Calculated properties

Q: What does r2SCAN+rVV10 give for plumbic oxide (No. 141)?
A: The atomic volume is 16 A^3/atom.
Measurements on PbO2 (P42/mnm) find a volume of 13.88 Å³/atom (diffraction).

Task: estimate the r²SCAN result for LaLu2TaO7 (No. 63) (biaxial ε∥ = +1.5%, (001) plane).
Answer: atomic volume 14 A^3/atom

Task: estimate the CHGNet 0.3.0 (machine-learned potential) result for Ta2AlC MAX phase (P63/mmc) (at 10 GPa).
Answer: atomic volume 14 A^3/atom

Q: What does r2SCAN+rVV10 give for Co5O8 (No. 216)?
A: The atomic volume is 10 A^3/atom.

Task: estimate the r²SCAN result for Zr2Si2CGe3 (No. 35).
Answer: atomic volume 19 A^3/atom

Task: estimate the r²SCAN result for K2LiSb (Cmcm).
Answer: atomic volume 35 A^3/atom

Task: estimate the GGA-PBEsol result for SrMg2InGe (No. 107).
Answer: atomic volume 25 A^3/atom

Task: estimate the EAM (force field) result for Ta7Co (No. 200).
Answer: atomic volume 18 A^3/atom

Q: What does MACE-MPA-0 (machine-learned potential) give for PdCu2Al3 (No. 123) (biaxial ε∥ = -0.8%, (001) plane)?
A: The atomic volume is 14 A^3/atom.

Q: What does PET-MAD-S 1.6 (machine-learned potential) give for Al5NPAs3 (R3m) (at 1.5 GPa)?
A: The atomic volume is 19 A^3/atom.

Task: estimate the PET-OMat-S (machine-learned potential) result for Mg2Ga (No. 190) (under 8 GPa) (remark: doubtful).
Answer: atomic volume 18 A^3/atom
As measured, Mg2Ga (P-62c) at ambient pressure has a volume of 20.15 Å³/atom (diffraction).

Q: What does GGA-PBEsol give for Ta4V6GeSi (P-3m1) (+1% biaxial strain in the (0001) plane)?
A: The atomic volume is 15 A^3/atom.

Q: What does rVV10 give for C6H5FN2 (P-1) (at 6 GPa)?
A: The atomic volume is 8 A^3/atom.

Task: estimate the EAM (force field) result for AuAg (No. 141) (I41/amd starting geometry).
Answer: atomic volume 17 A^3/atom

Q: What does GGA-PBEsol give for LaPdPtGe2 (C2)?
A: The atomic volume is 19 A^3/atom.

Task: estimate the MACE-MPA-0+D3(BJ) (machine-learned potential) result for LiTlO (No. 12).
Answer: atomic volume 16 A^3/atom

Q: What does PET-OMat-S (machine-learned potential) give for ScNiBi2 (No. 129)?
A: The atomic volume is 23 A^3/atom.

Q: What does r²SCAN give for TaPd (P4/nmm)?
A: The atomic volume is 16 A^3/atom.

Task: estimate the GGA-PBEsol result for MgZn5S3Te3 (No. 156) (ε_[11-20] = -0.75%, uniaxial).
Answer: atomic volume 24 A^3/atom

Task: estimate the MACE-MPA-0 (machine-learned potential) result for MgLaPtIn3 (No. 51) (biaxial ε∥ = -4.5%, (001) plane).
Answer: atomic volume 23 A^3/atom

Task: estimate the GGA-PBEsol result for Ta5W3 (No. 155) (ε_[0001] = +1%, uniaxial).
Answer: atomic volume 17 A^3/atom

Q: What does r²SCAN give for Co6Al (No. 148)?
A: The atomic volume is 11 A^3/atom.

Task: estimate the r²SCAN result for PdCuIn2 (No. 187).
Answer: atomic volume 18 A^3/atom

Task: estimate the HSEsol result for NiCuAl (No. 74) (under 1.5 GPa).
Answer: atomic volume 12 A^3/atom